1. Br3 I1 Mg2 (space group P3m1), Mg-site Na (NaMg) (next to 6 Br), 1 in every 8 substituted: PBE+D3 (remark: doubtful: the moment doesn't fit the electron count, so bands are partly filled on this k-mesh) calculated widest band gap in the vicinity of the Fermi level 3.764 eV, calculated highest occupied to lowest unoccupied eigenvalue gap 0.000 eV
2. tetragonal BaO2 (space group I4/mmm), Cl substituting for O, 6.25% Cl: PBE calculated widest band gap in the vicinity of the Fermi level 2.730 eV, calculated highest occupied to lowest unoccupied eigenvalue gap 0.072 eV
3. F6 Fe1 Li3 (space group P-31m), F-site O (OF), O doping level: 16.7%: SCAN (remark: doubtful) calculated widest band gap in the vicinity of the Fermi level 2.049 eV
4. Ga2AlPAs2 (space group Imm2), neutral P-on-Ga antisite, 30-atom cell: HSE06@PBE calculated widest band gap in the vicinity of the Fermi level 0.844 eV, calculated highest occupied to lowest unoccupied eigenvalue gap 0.555 eV
5. Al1 Ga2 In1 O6 (space group Cm), neutral O-site vacancy (VO) (next to 2 Ga and 1 In), supercell size: 30 atoms: PBEsol calculated widest band gap in the vicinity of the Fermi level 1.907 eV, calculated highest occupied to lowest unoccupied eigenvalue gap 1.907 eV
6. O1 Sn1, O-site As (AsO) in a sheet, As doping level: 6.25%: LDA calculated widest band gap in the vicinity of the Fermi level 1.564 eV, calculated highest occupied to lowest unoccupied eigenvalue gap 0.000 eV
7. Ga5 In1 N8 Sc2 (space group P-42m), neutral interstitial O (O<sub>i</sub>), supercell size: 32 atoms: HSE06 calculated widest band gap in the vicinity of the Fermi level 2.859 eV, calculated highest occupied to lowest unoccupied eigenvalue gap 2.859 eV
8. Ge1 N8 Si5 (space group R-3m), neutral N interstitial (N<sub>i</sub>), supercell size: 28 atoms: PBE calculated widest band gap in the vicinity of the Fermi level 0.552 eV, calculated highest occupied to lowest unoccupied eigenvalue gap 0.552 eV
9. Sn3Ge3N8 (space group R3): PBE0@PBE calculated widest band gap in the vicinity of the Fermi level 2.521 eV, calculated highest occupied to lowest unoccupied eigenvalue gap 2.521 eV
10. Al1 Ga2 N3 (space group I-4m2), neutral N-site vacancy (VN) (next to 4 Ga), supercell size: 30 atoms: PBEsol calculated widest band gap in the vicinity of the Fermi level 1.980 eV, calculated highest occupied to lowest unoccupied eigenvalue gap 0.000 eV; vs experiment: Al1 Ga2 N3 (alloy, P63mc): band gap 4.09 eV (film, photoluminescence peak)
11. AlCu2GaO4 (space group P-3m1): PBE+D4 calculated widest band gap in the vicinity of the Fermi level 1.291 eV, calculated highest occupied to lowest unoccupied eigenvalue gap 1.291 eV; vs experiment: CuAl0.5Ga0.5O2 (alloy, R-3m): band gap 2.84 eV (optical absorption)
12. Ga1 In1 O4 Zn1 (space group Imma), neutral O-site vacancy (VO) (next to 1 Ga, 2 In and 1 Zn), supercell size: 28 atoms: PBE0@PBE calculated widest band gap in the vicinity of the Fermi level 2.233 eV, calculated highest occupied to lowest unoccupied eigenvalue gap 2.233 eV; vs experiment: undoped Ga1 In1 O4 Zn1 (phase not stated): band gap 3.4 eV
13. Al4 N6 Sc1 Y1 (space group Cm): PBE calculated widest band gap in the vicinity of the Fermi level 2.608 eV, calculated highest occupied to lowest unoccupied eigenvalue gap 2.608 eV
14. Cd3 Se3 Te1 Zn1 (space group P3m1): HSE06 calculated widest band gap in the vicinity of the Fermi level 1.521 eV, calculated highest occupied to lowest unoccupied eigenvalue gap 1.521 eV
15. GeSiO4 (space group Pmn21), neutral Si-on-Ge antisite, 48-atom cell: PBE calculated widest band gap in the vicinity of the Fermi level 3.022 eV, calculated highest occupied to lowest unoccupied eigenvalue gap 3.022 eV
16. MgZnO2 (space group R-3m): r2SCAN calculated widest band gap in the vicinity of the Fermi level 3.089 eV, calculated highest occupied to lowest unoccupied eigenvalue gap 3.089 eV; vs experiment: Mg0.5Zn0.5O (alloy): band gap 4.5 eV (film)
17. O5 Ta2 (space group Pmmn): HSE06@PBE calculated widest band gap in the vicinity of the Fermi level 4.090 eV, calculated highest occupied to lowest unoccupied eigenvalue gap 4.090 eV; vs experiment: O5 Ta2 (phase not stated): band gap 4.2 eV (300 K)
18. AlF3 (space group Cmcm), neutral F vacancy (site 4 of 4), 24-atom cell: HSE06@PBE calculated widest band gap in the vicinity of the Fermi level 5.911 eV, calculated highest occupied to lowest unoccupied eigenvalue gap 2.225 eV, net spin magnetization integrated over the cell 1 μ_B, maximum local spin moment 0.100 μ_B; vs experiment: undoped AlF3 (R-3c): band gap 11.0 eV (approximate value)
19. fluorite CaF<sub>2</sub>: HSE06@PBE calculated widest band gap in the vicinity of the Fermi level 9.439 eV, calculated highest occupied to lowest unoccupied eigenvalue gap 9.439 eV; vs experiment: band gap 12.0 eV (298 K)
20. F2 I1 Na1 O2 (space group Cmcm), Na-site Cd (CdNa), 1 in every 4 substituted: LDA calculated widest band gap in the vicinity of the Fermi level 2.570 eV, calculated highest occupied to lowest unoccupied eigenvalue gap 0.000 eV
21. Al1 In1 P2 (space group P-4m2), neutral P antisite on the Al site (PAl), supercell size: 32 atoms: r2SCAN+rVV10 calculated widest band gap in the vicinity of the Fermi level 0.746 eV, calculated highest occupied to lowest unoccupied eigenvalue gap 0.493 eV; vs experiment: Al0.5In0.5P (alloy, F-43m): smallest direct gap 2.61 eV (film, 6e+17 carriers per cm³, p-type cladding layer in laser structure, photoreflectance)
22. MgZn2O3 (space group P63mc), neutral O vacancy (next to 1 Mg and 3 Zn), 36-atom cell: PBE calculated widest band gap in the vicinity of the Fermi level 0.973 eV, calculated highest occupied to lowest unoccupied eigenvalue gap 0.973 eV; vs experiment: MgZn2O3 (alloy, P63mc): band gap 3.99 eV (film, optical transmission)
23. SrCaF4 (space group P4/mmm), Lu substituting for Ca, 1 in 4: PBE calculated widest band gap in the vicinity of the Fermi level 6.171 eV, calculated highest occupied to lowest unoccupied eigenvalue gap 0.000 eV
24. C1 Li1 (space group Immm): PBE calculated widest band gap in the vicinity of the Fermi level 3.293 eV, calculated highest occupied to lowest unoccupied eigenvalue gap 3.293 eV
25. Cd1 Mg1 S4 Zn2 (space group R3m), S-site P (PS) (next to 1 Mg and 3 Zn), P doping level: 6.25%: PBE (remark: doubtful: the moment doesn't fit the electron count, so bands are partly filled on this k-mesh) calculated widest band gap in the vicinity of the Fermi level 1.424 eV, calculated highest occupied to lowest unoccupied eigenvalue gap 0.000 eV
26. Al4 As5 Ga2 P1 (space group P3m1): PBE calculated widest band gap in the vicinity of the Fermi level 1.097 eV, calculated highest occupied to lowest unoccupied eigenvalue gap 1.097 eV
27. Al5 Ga1 P6 (space group P3m1), neutral Al antisite on the P site (AlP) (site 5 of 6), supercell size: 36 atoms: HSE03 (remark: doubtful: the moment doesn't fit the electron count, so bands are partly filled on this k-mesh) calculated widest band gap in the vicinity of the Fermi level 0.517 eV, calculated highest occupied to lowest unoccupied eigenvalue gap 0.000 eV, net spin magnetization integrated over the cell 1 μ_B, maximum local spin moment 0.088 μ_B
28. I1 Li4 N1 (space group R-3m): HSE06 calculated widest band gap in the vicinity of the Fermi level 2.655 eV, calculated highest occupied to lowest unoccupied eigenvalue gap 2.655 eV
29. Cd1 Mg1 S2 (space group P3m1), S-site P (PS) (next to 3 Cd and 1 Mg), 1 in every 18 substituted: r2SCAN0 calculated widest band gap in the vicinity of the Fermi level 1.815 eV, calculated highest occupied to lowest unoccupied eigenvalue gap 1.713 eV, net spin magnetization integrated over the cell 1 μ_B, maximum local spin moment 0.284 μ_B
30. Hf1 S1 Se1 (space group Cm), S-site N (NS) (site 1 of 3), N doping level: 11.1%: rev-vdW-DF2 calculated widest band gap in the vicinity of the Fermi level 0.756 eV, calculated highest occupied to lowest unoccupied eigenvalue gap 0.000 eV
31. Mo2 S2 Se1 Te1 (space group P3m1): r2SCAN calculated widest band gap in the vicinity of the Fermi level 0.335 eV, calculated highest occupied to lowest unoccupied eigenvalue gap 0.335 eV
32. willemite-II Si<sub>3</sub>N<sub>4</sub> (space group I-43d), neutral N-site vacancy (VN), supercell size: 28 atoms: LDA calculated widest band gap in the vicinity of the Fermi level 1.829 eV, calculated highest occupied to lowest unoccupied eigenvalue gap 0.000 eV; vs experiment: undoped Si3N4 (amorphous): band gap 4.8 eV (photoelectron spectroscopy)